Calculated properties

Sr$_3$Al$_2$P$_4$ [C2/c, no. 15] / DFT (PBE) / net magnetic moment 0.00 μB/atom
CaCuAs [P6$_3$/mmc, no. 194] / DFT (PBE) / density 4.87 g/cm³ / energy above competing phases -89 meV/atom / cohesive energy 3.62 eV/atom / states at Fermi level 0.03 per eV per atom
ordered MnNiAs$_{0.5}$P$_{0.5}$ [P-4m2, no. 115] / DFT (r2SCAN) / formation energy -0.44 eV/atom
trinickel tellurate (Ni$_3$TeO$_6$) [P1, no. 1] / r²SCAN+U / volume 10.6 Å³/atom; vs measured: Ni3TeO6 (R3): volume = 10.37 Å³/atom (292 K, diffraction)
AgNiAsO$_4$ [R-3, no. 148] / DFT (r2SCAN) / formation energy -1.07 eV/atom
CsAuHfSe$_2$S [Cmcm, no. 63] / r²SCAN+rVV10 / net magnetic moment 0.00 μB/atom
Pb$_4$O(BO$_3$)(PO$_4$) [P2$_1$/c, no. 14] / r²SCAN+rVV10 / shear modulus 28 GPa / Young's modulus 73 GPa
TlCo$_2$AlO$_6$ [C2/m, no. 12] / r²SCAN+rVV10 / density 6.72 g/cm³ / energy above competing phases 56 meV/atom / cohesive energy 5.01 eV/atom